LaPd2Cu (Pnma) was studied in DFT (r2SCAN), where its K_0 equals 107 GPa.
Within r²SCAN+U, HP-clinoenstatite magnesium metasilicate is found to have a magnetic moment per atom of 0.00 μB/atom.
In experiments on CaSiO3 (P-1), the volume is 12.56 Å³/atom (diffraction). Within hybrid DFT (HSE06), cubic calcium metasilicate perovskite (Pm-3m) is found to have a volume per atom of 9.1 Å³/atom.
Measurements on Ba3Sn2S7 (P21/c) find a volume of 28.70 Å³/atom (diffraction). Ba3Sn2S7 (P21/c) was studied in r²SCAN+rVV10, where its volume per atom equals 28.8 Å³/atom.